DFT results

* cubic intermetallic ScMg₂Ag (F4̄3m, No. 216): r2SCAN mean atomic volume 20.1 Å^3/atom
* monoclinic PbGe₂As₃ (C2/m, No. 12): optB86b-vdW density ρ 6.38 g/cm^3, energy relative to competing phases 114 meV atom⁻¹, electronic density of states at the Fermi level N(EF) 0.16 per eV per atom
* orthorhombic thorium tantalum carbide ThTaC₂ (Pnma, No. 62): r2SCAN density ρ 12.12 g/cm^3, energy relative to competing phases -46 meV atom⁻¹, cohesive energy Ec 7.88 eV/atom, electronic density of states at the Fermi level N(EF) 0.31 per eV per atom
* (210) orthorhombic calcium niobium oxide CaNbO₃ surface (Pnma, No. 62): r2SCAN surface energy γ 1.41 J/m2
* PtIn6Ga2O8 (Fm-3m): r2SCAN formation enthalpy -1.67 eV/atom
* monoclinic Dy₂CuGe₂O₈ (Cm, No. 8): HSE06 (remark: 4f levels left out) computed band gap 4.08 eV
* orthorhombic intermetallic CoGaAl (Pnma, No. 62): r2SCAN G-modulus 69 GPa, elastic modulus 172 GPa
* hexagonal ruthenium oxide RuO₃ (P6₃22, No. 182): r2SCAN G-modulus 116 GPa, elastic modulus 286 GPa
* monoclinic intermetallic Sr₂Pt₂Ga (C2/c, No. 15): r2SCAN net spin moment 0.00 μB per atom
* rhombohedral cobalt scandium aluminum fluoride CoSc₈Al₇F₄₈ (R3̄, No. 148): r2SCAN density ρ 3.03 g/cm^3, energy relative to competing phases 3 meV atom⁻¹, cohesive energy Ec 5.59 eV/atom
* SrGaSiH (P3m1): HSE06 computed smallest direct gap 1.72 eV
* triclinic Sr₅Al₁₀Si₁₄O₄₈ (P1, No. 1): HSE06 mean atomic volume 13.7 Å^3/atom
* orthorhombic hafnium niobium boride HfNbB₄ (Immm, No. 71): r²SCAN+rVV10 G-modulus 234 GPa, elastic modulus 548 GPa [experiment: Nb0.5Hf0.5B2 (alloy, P6/mmm): Young's modulus 586 GPa (97.4% dense, micro-indentation at 3 N)]
* orthorhombic BaTeS₃ (Pnma, No. 62): r2SCAN G-modulus 15 GPa, elastic modulus 37 GPa
* (011) triclinic intermetallic Tc₄Fe₃Ga₂ surface (P1̄, No. 2): r2SCAN surface energy γ 2.28 J/m2
* (112̄) monoclinic Ag₃Sb₄Te₈ surface (P2/m, No. 10): r²SCAN+rVV10 (remark: perhaps lowered by a distortion) surface energy γ 0.17 J/m2
* monoclinic Ag₂HgGeSeS₃ (Cm, No. 8): HSE06 mean atomic volume 24.1 Å^3/atom
* cubic barium rhodium arsenide BaRh₄As₁₂ (Im3̄, No. 204): r²SCAN+rVV10 formation enthalpy -0.59 eV/atom
* GdNi4In (F-43m): r2SCAN (remark: the magnetic order is undecided) max. atomic moment 7.05 Bohr magnetons, magnetization 0.91 T, spin polarization ratio at the Fermi energy (absolute value) 26 %, magnetic energy difference ΔE = E_other − EFM (lowest-energy other order) 4 meV per magnetic atom [experiment: saturation moment per atom 1.15 μB (powder, 2 K, SQUID magnetometry)]
* monoclinic lithium cobalt aluminum oxide Li₂CoAlO₄ (C2/m, No. 12), neutral oxygen vacancy: r²SCAN+rVV10 vacancy-induced change in total magnetic moment 0.00 Bohr magnetons
* orthorhombic Bi₂O₂S (Pnnm, No. 58): r2SCAN formation enthalpy -1.04 eV/atom
* tetragonal cesium iron arsenide CsFeAs (P4/nmm, No. 129): r²SCAN+rVV10 max. atomic moment 2.99 Bohr magnetons, magnetization 0.00 T, magnetic energy difference ΔE = E_other − EFM (lowest-energy other order) -331.1 meV per magnetic atom
* tetragonal intermetallic VGa (P4/mmm, No. 123): r2SCAN max. atomic moment 1.75 Bohr magnetons, magnetization 0.00 T, spin polarization ratio at the Fermi energy (absolute value) 0.00 %, magnetic energy difference ΔE = E_other − EFM (lowest-energy other order) -93 meV per magnetic atom
* tetragonal barium gold oxide BaAu₂O₄ (I4₁/a, No. 88): r2SCAN bulk elastic modulus 104 GPa
* rhombohedral CdAlSbSe (R3m, No. 160): r²SCAN+rVV10 bulk elastic modulus 55 GPa
* (110) cubic ordered In₀.₀₆₂₅Ga₀.₉₃₇₅N surface (Im3̄m, No. 229): r2SCAN surface energy γ 1.66 J/m2
* hexagonal intermetallic Sc₂MnNi₃ (P6₃/mmc, No. 194): r2SCAN G-modulus 64 GPa, elastic modulus 166 GPa
* pyrite-type MgTe₂ (Pa3̄, No. 205): HSE06 computed band gap 1.82 eV
* orthorhombic Sc₃AsS (Pnma, No. 62): r2SCAN bulk elastic modulus 88 GPa
* RaCaO2 (Pnma): r²SCAN for the defects, against the other code's G0W0 band edges p-type pinning energy E_pin(p) − E_VBM(G₀W₀) 0.77 eV, n-type doping limit below the G0W0 CBM -0.07 eV
* triclinic La₁₆Bi₁₆O₄₇S (P1, No. 1): B3LYP (remark: with spin-orbit coupling) energy relative to competing phases 106 meV atom⁻¹
* SnGe2Si (I-42d), Al on Ge's site: a hydrogen-like model (on r²SCAN's band mass) (remark: a hydrogen-like estimate) acceptor ionization energy ΔEA from the valence band edge 0.01 eV, distance of the deepest charge transition level from the closer band edge 0.01 eV